{"formula": "cubic Sc3TiN4", "sg": "Pm-3m", "case": "under uniaxial strain of +1% in the [111] direction", "xc": "DFT-PBEsol", "ΔE vs. the undeformed cell [meV/atom]": 1.411, "uniaxial stress (+ tensile, − compressive) [GPa]": 4.264}
{"formula": "hexagonal HfSiC2", "sg": "P63mc", "xc": "DFT-PBEsol", "B_0 [GPa]": 174}
{"formula": "orthorhombic GeSi2O6", "sg": "C222", "case": "under uniaxial strain of -1.5% in the [001] direction", "xc": "DFT-PBE", "computed direct gap E_g,dir [eV]": 4.942}
{"formula": "orthorhombic Zn5Hg2SeTe6", "sg": "Imm2", "xc": "PBE+D4", "directionally averaged hole effective mass (harmonic mean) [m₀]": 0.354}
{"formula": "Sr3HfTiO7", "sg": "I4mm", "case": "+1% biaxial strain in the (110) plane", "xc": "DFT-PBEsol", "volume [A^3/atom]": 13.8}
{"formula": "α-quartz SiO2", "case": "(0001) plane strained biaxially by +0.75%", "xc": "non-SCC DFTB (tight binding)", "volume [A^3/atom]": 12.5, "expt.": "unstrained SiO2 (P3221): volume = 12.56 Å³/atom (diffraction)"}
{"formula": "orthorhombic Nb3W2Mo2", "sg": "Fmm2", "xc": "PET-OMat-S (machine-learned potential)", "enthalpy of formation [eV/atom]": -0.02}
{"formula": "rhombohedral AgLiBi2O6", "sg": "R3", "xc": "MACE-MPA-0 (machine-learned potential)", "lowest zone-center optical phonon frequency (negative if imaginary) [1/cm]": 61.58}
{"formula": "rhombohedral CoNiGe4", "sg": "R-3m", "xc": "SevenNet-l3i5 (machine-learned potential)", "c44 [GPa]": 18.06}
{"formula": "MgSc", "sg": "Pm-3m", "case": "on the lattice of MgAg", "xc": "DFT-PBEsol", "density of states within about 0.2 eV of the Fermi energy [states/eV per atom]": 1.119, "Fermi velocity averaged over the Fermi surface [10⁵ m/s]": 3.071, "Hill-averaged shear modulus G_H [GPa]": 35.37, "Young's modulus E in the Hill approximation [GPa]": 95.96, "c11 [GPa]": 125.7, "c12 [GPa]": 104.5}
{"formula": "hexagonal Mg3SSe2", "sg": "P-6m2", "xc": "DFT (LDA)", "remark": "doubtful: it includes the strain energy of another functional's geometry", "enthalpy of formation [eV/atom]": -1.29}
{"formula": "trigonal Ge2SbGaTe5", "sg": "P3m1", "xc": "rev-vdW-DF2", "volume [A^3/atom]": 28.4}
{"formula": "rhombohedral RbLi6BiO6", "sg": "R-3m", "xc": "DFT-PBE", "lowest zone-center optical phonon frequency (negative if imaginary) [1/cm]": 80.41, "one-third of the trace of the high-frequency dielectric tensor": 3.906, "n_avg (long-wavelength limit, mean over directions)": 1.976}
{"formula": "CuAu-ordered Ga2PAs", "case": "(001) plane strained biaxially by +0.8%", "xc": "DFT-PBE", "out-of-plane strain ε_⊥ for the (001) orientation [%]": -0.671}
{"formula": "hexagonal MgCo6Ge6", "sg": "P6/mmm", "case": "(0001) plane strained biaxially by +3%", "xc": "DFT-PBEsol", "volume [A^3/atom]": 13.3, "expt.": "unstrained MgCo6Ge6 (P6/mmm): volume = 13.27 Å³/atom (diffraction)"}
{"formula": "monoclinic Ge3Si3N8", "sg": "Pm", "case": "under uniaxial strain of -1% in the [001] direction", "xc": "DFT-PBEsol", "electron effective mass m* [m₀]": 0.36}
{"formula": "hexagonal WMo3N4", "sg": "P-6m2", "xc": "PET-OMat-S (machine-learned potential)", "Hill-averaged shear modulus G_H [GPa]": 201.4, "Young's modulus E in the Hill approximation [GPa]": 509.5, "c11 [GPa]": 594.5, "c12 [GPa]": 242.7, "c13 [GPa]": 213.9, "c33 [GPa]": 730.1}
{"formula": "B1 PbTe", "xc": "PW91", "volume [A^3/atom]": 35.2, "expt.": "volume = 33.61 Å³/atom (298 K, diffraction)"}
{"formula": "ε-TiO", "xc": "DFT (LDA)", "volume [A^3/atom]": 9.8, "expt.": "TiO (Fm-3m): volume = 9.89 Å³/atom (diffraction)"}
{"formula": "orthorhombic Eu6O4Cl3Br", "sg": "Pmn21", "xc": "PBE+U", "cell length a [Å]": 6.116, "lattice parameter b [Å]": 11.74, "length of lattice vector c [Å]": 10.20}
{"formula": "rhombohedral Sc3GaO6", "sg": "R32", "case": "R32 ordering, 38% unlike pairs", "xc": "vdW-DF-cx", "remark": "doubtful: it includes the strain energy of another functional's geometry", "enthalpy of formation [eV/atom]": -3.34}
{"formula": "SrCaW2S6", "sg": "P4/mmm", "xc": "DFT-PBEsol", "enthalpy of formation [eV/atom]": -0.88}
{"formula": "rhombohedral ZrTaV2N4", "sg": "R-3m", "xc": "PET-OMAD-S (machine-learned potential)", "remark": "without LO-TO splitting", "highest-frequency Γ mode without LO–TO splitting [1/cm]": 588}
{"formula": "beta-Ge3N4", "case": "(0001) plane strained biaxially by -0.5%", "xc": "DFT-PBEsol", "volume [A^3/atom]": 12.3}